Compound & Symmetry & Functional & Atomic volume [Å3/atom] & measured \\
\hline
EuMn₂O₅ & Pbam & r2SCAN meta-GGA & 11.2 & volume = 11.26 Å³/atom (diffraction) \\